Computed values

Within GGA-PBEsol, Ga4Mn [No. 229] (+1.2% biaxial strain in the (001) plane) (remark: doubtful) is found to have an electronic DOS in a window of about ±0.4 eV centered on the Fermi energy of 0.371 states/eV per atom.
Within PBE+D3(BJ), SnZrS4 [No. 10] is found to have a bulk modulus K of 36 GPa.
Within r²SCAN, ScCdInO4 [R3m] (at 7.5 GPa) is found to have a V/N of 13.1 Å3/atom.
Within GGA-PBEsol, HfNbN2 [P4/mmm] is found to have an electronic DOS in a window of about ±0.2 eV centered on the Fermi energy of 0.428 states/eV per atom.
InScY2N4 [No. 166] was studied in PET-OMAD-S (machine-learned potential), where its V/N equals 13.0 Å3/atom.
Within WC, Ga2RhRu [No. 225] is found to have an electronic DOS in a window of about ±0.2 eV centered on the Fermi energy of 0.284 states/eV per atom and a mean Fermi velocity ⟨vF⟩ of 7.651 10⁵ m/s.
SnSi3O8 [No. 10] (-0.75% uniaxial strain along [001]) was studied in GGA-PBEsol, where its lattice parameter along the a axis equals 4.326 angstrom, its cell length b equals 2.820 angstrom, its c equals 8.709 angstrom, its crystal density equals 5.172 g/cm^3, its average nearest-neighbour interatomic distance equals 1.808 angstrom and its minimum distance from Sn to its nearest neighbors equals 1.988 angstrom.
Within GGA-PBEsol, NiMnC2O6 [No. 148] is found to have a magnetization M of 0.30 μB/atom.
Within rVV10, NbTiN2 [No. 123] (+1% uniaxial strain along [100]) is found to have a V/N of 10.5 Å3/atom.
Sn3SiO8 [R-3] (-0.5% biaxial strain in the (0001) plane) was studied in optB88-vdW, where its CBM effective mass equals 0.13 m0.
Within GGA-PBEsol, Co2Pd3CrO6 [No. 12] (-1.5% biaxial strain in the (001) plane) is found to have a magnetization M of 0.25 μB/atom.
CoCO3 [R-3c] was studied in HSEsol, where its calculated minimum direct band gap equals 4.631 eV and its max. atomic spin moment ms equals 2.741 μ_B.
Within GGA-PBEsol, copper scandium oxide [No. 187] is found to have an E_form of -2.10 eV per atom.
Within GGA-PBE, RuCu2Co2 [I4/mmm] (remark: doubtful: it includes the strain energy of another functional's geometry) is found to have an E_form of 0.24 eV per atom.
TiBiFe2O6 [R3] (-3% biaxial strain in the (11-20) plane) was studied in GGA-PBEsol, where its magnetization M equals 0.01 μB/atom.
δ-Al3Ni2 was studied in GGA-PBEsol, where its V/N equals 13.5 Å3/atom.
TiZrSi2 [No. 26] was studied in GGA-PBEsol, where its E_form equals -0.90 eV per atom.
YScN2 [P4/mmm] (-4.5% uniaxial strain along [100]) was studied in r²SCAN, where its ΔE vs. the undeformed cell equals 31.17 meV/atom and its tension-positive uniaxial stress equals -17.04 GPa.
Hf2BiKO6 [No. 38] (+4.5% biaxial strain in the (001) plane) was studied in GGA-PBE, where its average in-plane stress (tensile positive) equals 11.34 GPa.
sodium iron trifluoride [No. 63] was studied in HSE, where its max. atomic spin moment ms equals 3.745 μ_B. When NaFeF3 (Pnma) is measured, the ordered moment is 4.25 μB (for Fe, at 2 K, by neutron diffraction, on a powder).
Within PET-OMat-S (machine-learned potential), Fe7Co [Pmmm] is found to have an E_form of 0.09 eV per atom.
Within SCAN, PbNbCSn [P3m1] is found to have an electronic DOS in a window of about ±0.2 eV centered on the Fermi energy of 0.617 states/eV per atom and a mean Fermi velocity ⟨vF⟩ of 4.304 10⁵ m/s.
PtTaSe4 [No. 10] was studied in revPBE (remark: doubtful: it includes the strain energy of another functional's geometry), where its E_form equals -0.41 eV per atom.
A sheet of ZrSnSe2Te2 (+2.4% biaxial strain in its plane) was studied in PET-OMAD-S (machine-learned potential), where its ΔE vs. the undeformed cell equals 8.672 meV/atom and its average in-plane stress (tensile positive) equals 1.246 N/m.